Cr2TiO4 in Fd-3m, element: Ti by PBEsol+U+V (U and V by linear response) -> largest magnetic moment on any atom calculated with PBEsol+U+V 2.62 Bohr magnetons
NiMn2O4 in Fdd2, orthorhombic by r2SCAN+U+rVV10 -> theoretical direct gap Eg^dir 1.54 eV
α-MnSe in Fm-3m, cubic by DFT-r2SCAN -> theoretical direct gap Eg^dir 2.02 eV; vs experiment: MnSe (F-43m): band gap = 3.4 eV (film)
rhombohedral Ni3Se2 in R32, rhombohedral by DFT-r2SCAN -> E_form -0.29 eV/atom; vs experiment: formation enthalpy = -179.5 kJ/mol (298.15 K, direct reaction calorimetry)
CsAgSiAs2 in Cccm, orthorhombic by DFT-r2SCAN -> magnetic moment 0.00 μB/atom
BaBiO2Cl in Cmcm, orthorhombic by r2SCANh -> theoretical band gap 4.36 eV; vs experiment: band gap = 3.71 eV (powder, UV-vis diffuse reflectance)
Cs2KCl in R-3m by DFT-PBE -> E_form -0.96 eV/atom
TmIr2B in P6_222, hexagonal by DFT-PBE -> elastic shear modulus 28.6 GPa, Young modulus 82 GPa